First-principles data

Calculations on BaHfAs2O8 (C2/m) (at 16 GPa) with PBEsol yield a calculated smallest direct gap of 3.643 eV.
Calculations on rhombohedral lead hafnium oxide (PbHfO3) (No. 148) with DD-RSH-CAM yield a calculated smallest direct gap of 5.738 eV. When PbHfO3 (perovskite, Pbam) is measured, the band gap is 3.4 eV (optical measurement).
With sX-LDA, we obtain for monoclinic strontium pyroniobate (Sr2Nb2O7) (No. 12) a calculated smallest direct gap of 5.592 eV. Experimentally, Sr2Nb2O7 (layered perovskite, Cmc21) has a band gap of 3.9 eV.
Calculations on Cu2SnS3 (Imm2) (at 3 GPa) with HSE06 (remark: doubtful) yield a calculated smallest direct gap of 0.675 eV.
Calculations on B2NP (P-4m2) (-3% biaxial strain in the (110) plane) with HSE06 yield a calculated smallest direct gap of 1.944 eV.
Calculations on monoclinic B2Cl3I3 (No. 6) (at 4.5 GPa) with r2SCANh yield a calculated smallest direct gap of 3.539 eV.
With r2SCAN, we obtain for monoclinic Cd3ZnSe3Te (No. 8) (-0.75% uniaxial strain along [100]) a calculated smallest direct gap of 0.937 eV.
Calculations on tetragonal CsK3H4 (No. 139) (+1.6% biaxial strain in the (001) plane) with HSE06 yield a calculated smallest direct gap of 3.602 eV.
With DD-RSH-CAM, we obtain for B3 beryllium telluride (+1% uniaxial strain along [001]) a calculated smallest direct gap of 4.628 eV. In experiments on unstrained BeTe (F-43m), the smallest direct gap is 4.1 eV (298 K).
With DD-r2SCANH, we obtain for rhombohedral tin monocarbide (SnC) (No. 160) a calculated smallest direct gap of 1.592 eV.
Calculations on monoclinic copper germanium sulphide (-0.8% uniaxial strain along [001]) with LDA yield a calculated smallest direct gap of 0.246 eV. As measured, unstrained Cu2GeS3 (Cc) has a band gap of 1.65 eV (powder, 295 K, quantum-efficiency edge).
With SOGGA11-X, we obtain for orthorhombic In3GaAl2Sb6 (No. 25) a calculated smallest direct gap of 2.348 eV.